Simulation summary

SrGeSb2O8 [C2/m] | DFT (PBEsol) | formation enthalpy -1.6 eV/atom
BaCa2O3 [Immm] | DFT (PBEsol) | conduction-band effective mass 0.59 mₑ
Al2CO [I-42d] | DFT-LDA | computed band gap Eg 1.8 eV
CdHg3ZnS5 [R3m], at 2 GPa | BEEF-vdW | mean atomic volume 25 Å3/atom
Be2PN3 [Cmc2_1], at 10 GPa | DFT (PBEsol) | mean atomic volume 7 Å3/atom
Ti3Ir2CoAl3 [P-62m] | DFT (PBEsol) (remark: without LO-TO splitting) | highest optical phonon frequency at Γ 386 cm-1
GeSiC2 [P-4m2], at 5 GPa | PBEsol on HSE06 bands + spin-orbit coupling (remark: doubtful) | mean mobility of electrons over crystal directions at 300 K 1557 cm² V⁻¹ s⁻¹ | μe,ab (300 K) 1173 cm² V⁻¹ s⁻¹ | Tr(μh)/3 at T = 300 K 416.6 cm² V⁻¹ s⁻¹ | mobility of holes parallel to the basal plane at T = 300 K 420.7 cm² V⁻¹ s⁻¹ | hole drift mobility μp (∥ c, T = 300 K) 408.3 cm² V⁻¹ s⁻¹
SnSi4Ge2C [Pm] | hybrid DFT (HSE06) | density of states within about 0.2 eV of the Fermi energy 0.066 states/eV per atom
HfRuCuSi2 [I-4m2], +2.25% biaxial strain in the (001) plane, other dimensions held | DFT (PBEsol) | minimum optical phonon frequency ω_min at the Γ point (imaginary modes negative) 104.1 cm-1
YPdAl5 [P4/mmm], at the lattice parameters of YNiAl5 | DFT (r2SCAN) | mean nearest-neighbour distance 2.628 angstrom | mean distance between the palladium site and the 8 closest atoms 2.511 angstrom
Ba4ZnAl [P4/mmm] | hybrid DFT (HSE06) | computed band gap Eg 0.0 eV
Zn2SnSiAs4 [I-42m], +1.6% equibiaxial strain in (001), other strain components zero | hybrid DFT (HSE06) | computed band gap Eg 0.6 eV
Ag4Pd2GaAl [P-6m2] | SevenNet-l3i5 (machine-learned potential) | minimum optical phonon frequency ω_min at the Γ point (imaginary modes negative) 55.98 cm-1
KTaO3 [Pm-3m], -1.2% uniaxial strain along [001] | DFT (r2SCAN) | ε∞ (isotropic average) 4.896 | zero-frequency electronic refractive index (directional average) 2.213 | ne − no -0.007 [experiment: unstrained KTaO3 (Pm-3m): electronic permittivity 4.3 (single crystal, infrared reflectivity); unstrained KTaO3 (cubic perovskite, Pm-3m): refractive index 2.24 (at 633 nm, 298 K)]
RbBiTe2 [R-3m] | WC | conduction-band effective mass 0.14 mₑ
HfTi2S3 [P-62c] | AM05 | density of states within about 0.4 eV of the Fermi energy 0.271 states/eV per atom
Nb4Ir4Ga2BiSb [I-4] | MACE-MPA-0 (machine-learned potential) | polycrystalline shear modulus in the Voigt-Reuss-Hill approximation 61.66 GPa | VRH Young's modulus 163.8 GPa | second-order elastic constant C11 227.8 GPa | second-order elastic constant C12 126.0 GPa | second-order elastic constant C13 123.1 GPa | second-order elastic constant C33 234.2 GPa
Mg2Pb2SnS5 [R3m], +1.2% uniaxial strain along [0001] | MACE-MPA-0 (machine-learned potential) | strain energy 0.753 meV per atom | longitudinal stress in uniaxial tension (+) or compression (−) 0.889 GPa
NiPSe3 [C2/m], +3.6% equibiaxial strain in (001), other strain components zero | DFT-LDA (remark: not the ground state) | total magnetic moment per atom 0.2 μ_B/atom
Mg2Cd4SeSTe4 [Cm] | optB86b-vdW (remark: doubtful: it includes the strain energy of another functional's geometry) | alloy formation enthalpy from the P3m1 parent compounds MgCd2STe2 and MgCd2SeTe2 -0.837 meV per atom
Li4HfPtO6 [C2] | SevenNet-l3i5 (machine-learned potential) | formation enthalpy -2.1 eV/atom
Ir2CrGaO8 [Immm] | r2SCAN+rVV10 | density of states within about 0.4 eV of the Fermi energy 0.353 states/eV per atom | DOS spin polarization near EF -4.93 % | max. atomic spin moment ms 2.457 μ_B
PtGe2 [Pnnm], (001) plane strained biaxially by -2% | DFT (r2SCAN) (remark: without LO-TO splitting) | highest optical phonon frequency at Γ 254 cm-1
LiO [P4_2/mnm], (001) plane strained biaxially by -2% | DFT-LDA | computed direct gap Eg,dir 3.542 eV [experiment: unstrained LiO (P63/mmc): optical gap 3.0 eV (powder, 295 K, UV/Vis diffuse reflectance)]